Simulation summary

Sc5Al2Sb (I4/mcm); r2SCAN; mean interband ε2 from 800 to 2500 nm: 35
MnCo3Zn2 (Cmmm); r2SCAN; states at the Fermi level: 0.67 per eV per atom
C6H11NO2 (P-1); HSE06; calculated least direct gap: 6.60 eV; calculated band gap with spin-orbit coupling: 6.59 eV
VPd8 (I4/mmm); r2SCAN; hydrostatic bulk modulus: 179 GPa
TiCo6P4 (P-6m2); r2SCAN; energy of formation: -0.6 eV per atom
SrLa7Cu4Sn4O24 (Pm); r2SCAN; states at the Fermi level per eV per atom of its element (Sr 4d): 0.007; states at the Fermi level per eV per atom of its element (La 5d): 0.010; states at the Fermi level per eV per atom of its element (La 4f): 0.007; states at the Fermi level per eV per atom of its element (Cu 3d): 0.94; states at the Fermi level per eV per atom of its element (Sn 5s): 0.012; states at the Fermi level per eV per atom of its element (Sn 5p): 0.015
Ni4IrZn3 (Pmma); r2SCAN; colour CIELAB (L*): 84; colour CIELAB (a*): 1; colour CIELAB (b*): 5; colour CIELAB (C*): 5
Sr3Au2Al3 (Cmcm); r2SCAN; electrons per atom (filled shells, Au 5d): 9.7; band centre from the Fermi level (filled shells, Au 5d): -5.24 eV; electrons per atom (filled shells, Al 3p): 2.7; band centre from the Fermi level (filled shells, Al 3p): -2.08 eV
Fr3La(AsO4)2 (P-3m1); r2SCAN; energy of formation: -2.2 eV per atom
Sc3Au4Al2 (C2/m); r2SCAN; states at Fermi level with spin-orbit coupling: 0.47 per eV per atom
YNiAl4Ge2 (R-3m); r2SCAN; field gradient Vzz (Ge): -0.06 ×10²¹ V/m²; field gradient's asymmetry (Ge): 0.00; quadrupole coupling size (Ge): 0.287 MHz; highest NQR line (Ge): 0.048 MHz
CuAs2Cl (R3m); r2SCAN+rVV10; electron mass (in the ab plane): 0.28 m_e; electron mass (along c): 5.7 m_e
Y4PtZn (F-43m); r2SCAN; states at the Fermi level per eV per atom of its element (Y 4d): 0.81; states at the Fermi level per eV per atom of its element (Pt 5d): 0.13; states at the Fermi level per eV per atom of its element (Zn 3d): 0.010
TiRh (Cmcm); r2SCAN; volume: 15 Å³ per atom [lab value: TiRh (P4/mmm): volume = 14.95 Å³/atom (diffraction)]
ScIr4CuGa2 (P4/mmm); r2SCAN; states at the Fermi level: 0.30 per eV per atom
PdPtZn6 (P4/mmm); r2SCAN; bulk modulus: 140 GPa
LaMn2CmO6 (Pmc2_1); r2SCAN+U; mean Bader basin volume (La): 17.4 Å³; mean Bader basin volume (Mn): 7.7 Å³; mean Bader basin volume (Cm): 16.4 Å³; mean Bader basin volume (O): 12.1 Å³
Sc2CuAl8 (P4/mmm); r2SCAN; mean interband ε2 from 800 to 2500 nm: 31
GeV4Se4S4 (F-43m); r2SCAN; electrons per atom (filled shells, Ge 4s): 1.3; band centre from the valence band top (filled shells, Ge 4s): -10.05 eV; electrons per atom (filled shells, Ge 4p): 2.2; electrons per atom (filled shells, V 3d): 3.8; band centre from the valence band top (filled shells, V 3d): -1.90 eV; electrons per atom (filled shells, Se 4p): 4.5
MgInAlO4 (P4122); r2SCAN; volume: 11 Å³ per atom
PuICl2 (Cmcm); HSE06; calculated band gap: 2.4 eV
Sn3AsSe6 (P21/m); r2SCAN+rVV10; mean Bader basin volume (Sn): 20.4 Å³; mean Bader basin volume (As): 17.3 Å³; mean Bader basin volume (Se): 30.1 Å³
CsLiVCl6 (P312); r2SCAN+U+rVV10; site moments (V): 1.00 μB
Mg2IrAu (P4/mmm); r2SCAN; plasma frequency: 5.94 eV; rms Fermi velocity: 8.10 ×10⁵ m/s; resistivity times mean free path: 12.5 ×10⁻¹⁶ Ω m²; lowest plasma frequency: 3.47 eV; highest plasma frequency: 6.85 eV; resistivity times mean free path along best axis: 9.43 ×10⁻¹⁶ Ω m²
CdZnPdF6 (P-31c); r2SCAN; energy of formation: -2.1 eV per atom
C18H18O2 (P-1); r2SCAN+rVV10; electron density of states mass: 11 m_e; effective density of conduction states at 300 K: 9.5e+20 per cm³; distance to the next conduction band: 0.15 eV; hole mass: 6.6 m_e; hole density of states mass: 7.9 m_e; effective density of valence states at 300 K: 5.5e+20 per cm³
ZrPd15In4 (P4/mmm); r2SCAN; mean Bader basin volume (Zr): 12.3 Å³; mean Bader basin volume (Pd): 16.6 Å³; mean Bader basin volume (In): 14.7 Å³
Rb3LaY2S6 (C2/m); HSE06; calculated least direct gap: 3.63 eV; calculated band gap with spin-orbit coupling: 3.31 eV
Nb5Mn4Fe (P4/mmm); r2SCAN (remark: metallic, and in good metals electrons carry most of the heat); bulk over shear modulus: 2.34; longitudinal sound speed: 6.32 km/s; transverse sound speed: 3.29 km/s; mean sound speed: 3.69 km/s; Debye temperature: 452 K; minimum lattice thermal conductivity: 1.2 W/(m K)
Hf3TaC4 (Cmmm); r2SCAN; absorption of a small sphere in water (400 to 700 nm): 12 μm²/μm³; absorption of a small sphere in water (700 to 1350 nm): 13 μm²/μm³
potassium red bronze (KMo3O9); r2SCAN+U; electrons per atom (filled shells, K 3p): 6.0; band centre from the valence band top (filled shells, K 3p): -12.57 eV; electrons per atom (filled shells, Mo 4d): 3.4; band centre from the valence band top (filled shells, Mo 4d): -5.46 eV; electrons per atom (filled shells, O 2p): 4.7; band centre from the valence band top (filled shells, O 2p): -4.09 eV
TlHSeO4 (P21/m); HSE06; calculated band gap: 5.1 eV